First-principles data

AuGeTe$_4$ (C2/m, #12), (010)-plane biaxial strain: +2.4% by PBEsol (remark: doubtful) => longest distance from Te to its first shell of neighbours 3.402 Å
rock-salt ZrC, (110)-plane biaxial strain: -3% by HSE06 => volume 12.3 Å³/atom; vs measured: unstrained ZrC (Fm-3m): volume 12.98 Å³/atom (298 K, diffraction)